First-principles data

Calculations on PbSnSTe (Pmm2, #25) (under biaxial strain of +0.5% in the (001) plane) with DFT-PBE yield a ΔE vs. the undeformed cell of 0.391 meV/atom and a mean in-plane normal stress in the tension-positive convention of 0.375 GPa.

With DFT-r2SCAN, we obtain for MgLaAlO$_4$ (I4mm, #107) a heat of formation of -2.74 eV/atom.

With rSCAN, we obtain for InB$_3$N$_4$ (P$\bar{4}$3m, #215) an electron effective mass m* of 0.82 m_e.

With rigid-ion Morse (force field), we obtain for Ba$_2$LiScO$_4$ (P4/mmm, #123) (under biaxial strain of -0.5% in the (001) plane) a ΔE vs. the undeformed cell of 0.406 meV/atom and a mean in-plane normal stress in the tension-positive convention of -0.724 GPa.

With DFT (LDA), we obtain for scandium phosphide (ScP) (P6$_3$/mmc, #194) (remark: doubtful) an electronic density of states near the Fermi level (within about 0.2 eV) of 0.080 states/eV per atom.

Calculations on AlMoN2 (P63/mmc) with AM05 yield a cell volume per atom of 9.3 Å³ per atom.

Calculations on PbZnTe$_2$ (P$\bar{4}$m2, #115) with DFT-PBEsol (remark: without LO-TO splitting) yield a highest phonon wavenumber at q = 0 (without LO–TO splitting) of 158 cm-1.

With DFT-PBE, we obtain for ErMnIn$_3$ (P4/mmm, #123) a heat of formation of -0.16 eV/atom.

Calculations on ordered Ge$_{0.75}$Si$_{0.25}$ (P$\bar{4}$m2, #115) with MS2 yield a computed bandgap of 0.70 eV.

With r²SCAN+rVV10, we obtain for Ge$_2$OF$_2$ (C2/m, #12) (under biaxial strain of -1.5% in the (001) plane) a cell volume per atom of 15.1 Å³ per atom.

Calculations on Sr$_4$PtO$_6$ (R$\bar{3}$c, #167) (uniaxially strained by -2% along [1$\bar{1}$00]) with DFT-PBEsol yield a ΔE vs. the undeformed cell of 2.403 meV/atom and an axial stress under uniaxial loading (tensile positive) of -2.507 GPa.

With DFT-PBE, we obtain for LuFe$_{10}$Si$_2$ (Immm, #71) a cell volume per atom of 12.4 Å³ per atom.

Calculations on Ag5CrSi2O8 (C2) with PBE+U yield a lattice parameter a of 7.511 Å, a lattice constant b of 8.837 Å, a lattice parameter c of 6.930 Å and a cell angle beta (conventional cell) of 90.30 degrees.

Calculations on wurtzite magnesia (P6$_3$mc, #186) (+1.12% shear deformation between [1$\bar{1}$00] and [11$\bar{2}$0]) with HSE06@PBE yield a computed bandgap of 5.07 eV. Experimentally, unstrained MgO (cubic, Fm-3m) has a band gap of 7.5 eV.

Calculations on Ge3Si3N8 (Imm2) with DFT-PBEsol yield a cell volume per atom of 9.2 Å³ per atom.

With DFT (LDA), we obtain for Mg$_6$S$_4$TeSe (P3, #143) (under biaxial strain of -3.6% in the (0001) plane) a computed bandgap of 2.25 eV.

With PET-MAD-S 1.6 (machine-learned potential), we obtain for Ga$_3$Al$_3$N$_4$P$_2$ (Cm, #8) a lowest Γ-point phonon frequency excluding acoustic modes (imaginary reported as negative) of 96.78 cm-1.

Calculations on In$_3$Sc$_2$AlN$_6$ (P31m, #157) with PET-OMat-S (machine-learned potential) yield a bulk modulus of 136 GPa.

With rev-vdW-DF2, we obtain for Fe2CoNi (P4/mmm) (-1.5% uniaxial strain along [100]) a total magnetic moment per atom of 1.71 μB per atom.

Calculations on In$_4$PAs$_2$Sb (P3m1, #156) with DFT-PBEsol yield a mass density of 5.446 g/cm3, an average nearest-neighbour interatomic distance of 2.628 Å, a lattice parameter a of 4.337 Å, a lattice parameter c of 14.26 Å and an avg. NN distance at the In site (4 neighbors) of 2.665 Å.

With PET-OMat-S (machine-learned potential), we obtain for LaCrGe3 (P63/mmc) (+3% uniaxial strain along [11-20]) a cell volume per atom of 19.6 Å³ per atom. Experiment gives unstrained LaCrGe3 (P63/mmc) a volume of 19.20 Å³/atom (295 K, diffraction).

With DFT-PBE, we obtain for VSnS4 (Cmmm) (at 3 GPa) an electronic density of states near the Fermi level (within about 0.2 eV) of 0.336 states/eV per atom, a spin polarization near the Fermi level of 65.09 % and a highest spin moment of any atom of 1.078 Bohr magnetons.

Calculations on ordered HfS$_{1.75}$Se$_{0.25}$ (P3m1, #156) (under biaxial strain of -1.5% in the (0001) plane) with PBE+D3(BJ) (remark: without LO-TO splitting) yield a highest phonon wavenumber at q = 0 (without LO–TO splitting) of 334 cm-1.

With GLLB-SC, we obtain for Zn$_3$SSe$_2$ (P3m1, #156) a computed bandgap of 2.54 eV.